{"formula": "chalcopyrite BeCN₂", "case": "(110) surface plane", "xc": "r²SCAN", "ionisation energy [eV]": 6.38}
{"formula": "FO₈PW₂", "sg": "C2, no. 5", "xc": "HSE06+D3", "V/N [Å³ per atom]": 13.9}
{"formula": "N₃NaZr₂", "sg": "P3̄m1, no. 164", "xc": "r²SCAN", "bulk modulus B [GPa]": 140}
{"formula": "Bi₂MgTe₄", "sg": "R3̄m, no. 166", "xc": "r2SCAN+rVV10", "V/N [Å³ per atom]": 32.6}
{"formula": "silicon diselenide", "sg": "I4̄2d, no. 122", "observed": "SiSe2 (phase not stated): band gap = 2.4 eV", "xc": "DD-RSH-CAM with spin-orbit coupling", "calculated energy gap [eV]": 3.62}
{"formula": "Al₅Ir₃Li₄", "sg": "Imm2, no. 44", "xc": "r²SCAN", "rigidity modulus [GPa]": 60, "Young's modulus [GPa]": 155}
{"formula": "Ba₃O₄", "sg": "P4/nmm, no. 129", "xc": "TASK", "calculated Eg,dir^TASK − Eg,fund^TASK [eV]": 0.32}
{"formula": "BeCoNiSi", "sg": "P4mm, no. 99", "xc": "r²SCAN", "max. atomic moment [Bohr magnetons]": 0.71, "Js [T]": 0.21, "absolute spin polarisation at the Fermi level [%]": 28, "energy gain of the FM state over the most stable alternative spin configuration [meV per magnetic atom]": 21}
{"formula": "manganese orthoborate", "sg": "Pnnm, no. 58", "xc": "HSE06", "max. atomic moment [Bohr magnetons]": 4.26, "Js [T]": 0.00, "energy gain of the FM state over the most stable alternative spin configuration [meV per magnetic atom]": -26}
{"formula": "BaCu₂Ga", "sg": "R3̄m, no. 166", "case": "(101̄7) surface plane", "xc": "GGA-PBEsol", "γ_surf [J/m^2]": 0.87}
{"formula": "Cs₂Te₂Zn", "sg": "Ibam, no. 72", "xc": "r²SCAN", "formation energy [eV/atom]": -1.09}
{"formula": "Sr8Hf3Ge5O24", "sg": "I41/a", "xc": "r²SCAN", "calculated smallest direct band-gap energy Eg,dir [eV]": 3.78}
{"formula": "ordered Ge₀.₅Si₀.₅", "sg": "R3̄m, no. 166", "xc": "r²SCAN", "formation energy [eV/atom]": 0.01}
{"formula": "BaMg₈N₈Sr₃", "sg": "P2/m, no. 10", "xc": "HSE06", "calculated energy gap [eV]": 2.44}
{"formula": "CuAl2PN4", "sg": "I-4", "xc": "r²SCAN", "crystal density [g/cm³]": 4.28, "ΔE vs. competing phases [meV/atom]": 62, "cohesive energy [eV/atom]": 5.14}
{"formula": "Ba₂Bi₂FIn", "sg": "P4₂/mcm, no. 132", "case": "(100) surface plane", "xc": "r2SCAN+rVV10", "γ_surf [J/m^2]": 0.50}
{"formula": "tellurium dioxide", "sg": "P2₁/c, no. 14", "observed": "TeO2 (P41212): volume = 14.70 Å³/atom (diffraction)", "xc": "r2SCAN+rVV10", "V/N [Å³ per atom]": 14.9}
{"formula": "Hf₄Li₂NOSb₄", "sg": "P2/m, no. 10", "xc": "r²SCAN", "net magnetic moment μ [μB/atom]": 0.00}
{"formula": "CsIrO₃", "sg": "P6₃/mmc, no. 194", "xc": "r²SCAN", "max. atomic moment [Bohr magnetons]": 0.51, "Js [T]": 0.00}
{"formula": "PbPdSn", "sg": "Cmce, no. 64", "case": "(111) surface plane", "xc": "r²SCAN", "remark": "perhaps lowered by a distortion", "γ_surf [J/m^2]": 0.50}
{"formula": "Cu₃GaO₆Sc₂", "sg": "P6₃/mcm, no. 193", "case": "N(O)", "xc": "the study of a defect (r2SCAN, along one configuration coordinate)", "width of the acceptor-related luminescence band at room temperature [eV]": 0.42, "defect Huang-Rhys factor S": 6.1}
{"formula": "AgTa₅", "sg": "C2/m, no. 12", "case": "(001) surface plane", "xc": "RPBE", "E_ads(O) from RPBE [eV]": 1.97}
{"formula": "Mg₄O₅V", "sg": "R3̄m, no. 166", "case": "(101̄7) surface plane", "xc": "r²SCAN", "remark": "may be polar", "γ_surf [J/m^2]": 1.38}
{"formula": "Hg₄N₂Sc₃", "sg": "P3̄m1, no. 164", "xc": "r2SCAN+rVV10", "crystal density [g/cm³]": 10.36, "cohesive energy [eV/atom]": 3.91, "electronic DOS g(EF) [per eV per atom]": 0.428}